Computed values

| Compound | Symmetry | Case | Theory | Remark | Top optical phonon [cm-1] | observed |
|---|---|---|---|---|---|---|
| WZ GaAs | - | - | AM05 | without LO-TO splitting | 267 | GaAs (P63mc): highest zone-centre phonon = 267 cm⁻¹ (nanostructure, Raman scattering at room temperature) |
| SnSi5 | P-3m1 | - | DFT (PBEsol) | without LO-TO splitting | 480 | - |
| WMoSTe₃ | P3m1 | +1.2% shear strain between [11-20] and [0001] | rVV10 | without LO-TO splitting | 360 | - |
| TiMoSi₂ | Pmm2 | - | PET-OMat-S (machine-learned potential) | without LO-TO splitting | 426 | - |
| Sr₆N₂BiSb | Fm3̄m | - | DFT (PBE) | without LO-TO splitting | 367 | - |
| Ta₂Cl | C2/m | - | DFT (PBEsol) | without LO-TO splitting | 254 | - |
| SiGe | P3m1 | at 3 GPa | Tersoff (force field) | without LO-TO splitting | 528 | Si0.5Ge0.5 (diamond-type random alloy, Fd-3m): highest zone-centre phonon = 490 cm⁻¹ (film, 300 K, Raman scattering) |
| NiSi₃P₄ | I4̄2m | at 6 GPa | MACE-MPA-0 (machine-learned potential) | without LO-TO splitting | 448 | - |
| Al₃PAs₂ | P3m1 | - | PET-MAD-S 1.6+D3(BJ) (machine-learned potential) | without LO-TO splitting | 437 | - |
| 1T-TiSe₂ | - | +1.6% biaxial strain in the (0001) plane, other dimensions held | DFT-LDA | without LO-TO splitting | 292 | - |
| MgGeN₂ | P3m1 | - | PBE+D3 | without LO-TO splitting | 804 | - |
| gray As | - | - | r²SCAN+rVV10 | without LO-TO splitting | 261 | highest zone-centre phonon = 257 cm⁻¹ (A1g mode, crystalline As, Raman spectroscopy) |